With PET-OMat-S+D3(BJ) (machine-learned potential), we obtain for a neutral Zn vacancy defect (site 2 of 2) in Zn$_{3}$SiGe$_{2}$N$_{6}$ (space group C2/m) (36-atom cell, from the pure elements) a formation energy of 1.89 eV.

With HSEsol, we obtain for a two-dimensional (2D) nanosheet of BN (space group P-6m2) (1 layer) a computed smallest direct gap of 6.088 eV. Experimentally, BN (hexagonal (layered), P63/mmc) has a smallest direct gap of 6.42 eV (film, 300 K, photocurrent excitation spectroscopy).

Calculations on ordered Hf$_{0.5}$Zr$_{0.5}$NCl (space group C2/m) with PBE+D3(BJ) yield a mean spacing of the layers of 9.175 Å.

With SevenNet-l3i5 (machine-learned potential), we obtain for the (001) surface of Ti3Sn2Sb2 (space group C2/m) (16.1 Å film) a surface energy of 1.00 J/m2.

Calculations on substitutional Cl on the O site (site 2 of 4) in K$_{3}$Ta$_{2}$NbO$_{9}$ (space group P4/mmm) (1 in 36) with PBEsol yield a lattice constant a of 3.978 Å, a lattice constant c of 12.24 Å, a mean distance from the doped site to its 2 nearest neighbours of 2.400 Å and a change in volume per atom of 1.905 %.

Calculations on a (110)-oriented surface of chalcopyrite AgAlTe$_{2}$ (8.8 Å film) with LDA yield an electron affinity of 4.18 eV.

With PBEsol, we obtain for a (11-20)-oriented surface of TaWN$_{2}$ (space group P3m1) (6.1 Å film) an ionization energy of 3.96 eV.

With PBE, we obtain for a (110)-oriented surface of TiO$_{2}$-B (3.6 Å film) a computed band gap of 3.21 eV. Measurements on TiO2 (TiO2 (B), C2/m) find a band gap of 3.0 eV (n-type).

Calculations on a sheet of 1T-HfS2 (space group P-3m1) (4 layers) with HSE06@PBE yield an electron affinity of 4.87 eV.

With PBEsol, we obtain for HfZrTi2O8 (space group C222) a mean distance from Hf to its 6 nearest neighbours of 2.055 Å.

Calculations on InScAl2N4 (space group Pm) with PBE yield a volume of 12.9 Å³/atom.

With PBE+D3(BJ), we obtain for a two-dimensional (2D) nanosheet of NiClBr (space group R3m) (2 layers) (remark: doubtful) an ionization energy of 5.44 eV.

With LDA, we obtain for Ga substituting for Al (4-fold site) in Al2CTe (space group R3m) (1 in 32) (remark: doubtful: it includes the strain energy of another functional's geometry) a substitution energy of 0.52 eV.

With PBEsol, we obtain for a slab model of the (0001) surface of Pt$_{2}$Ni (about 13 Å thick ({111} on the underlying cubic axes), with Rh for the outermost Pt) a density of states within about 0.2 eV of the Fermi level of 1.413 states/eV per atom, a spin polarisation near the Fermi level of -27.99 % and a largest spin moment on one atom of 0.921 μB.

With PBEsol, we obtain for HgZnS2O8 (space group Pm) a mean distance from S to its 4 nearest neighbours of 1.493 Å.

With MACE-MPA-0 (machine-learned potential), we obtain for a (110)-oriented surface of cubic K$_{3}$Sb (17.4 Å film) a surface energy of 0.21 J/m2.